In3Al3As2Sb4 (space group P3m1), neutral Al-on-In antisite (site 1 of 3), 48-atom cell, from the pure elements / DFT-LDA (remark: doubtful: it includes the strain energy of another functional's geometry) / defect formation enthalpy ΔHf: -0.11 eV
2H-indium arsenide / r2SCAN meta-GGA / theoretical smallest valence-to-conduction band gap at the same k-point: 0.180 eV [experimental value: InAs (wurtzite, P63mc): band gap 0.44 eV (nanostructure, 300 K, polarized photocurrent spectroscopy)]
trigonal CdMg₂O₃ (101̄0) (space group No. 164), 5.3 Å thick / DFT-LDA / average nearest-neighbor distance: 1.945 Å / film thickness measured between the outermost atomic centers: 3.991 Å / shortest interatomic distance: 1.855 Å
monoclinic Sn₄Se₃S₅ (space group No. 8), isolated sheet, 2 layers thick / HSE06@PBE / theoretical smallest valence-to-conduction band gap at the same k-point: 1.665 eV [experimental value: bulk SnS1.25Se0.75 (alloy, P-3m1): optical gap 1.71 eV (300 K, piezoreflectance)]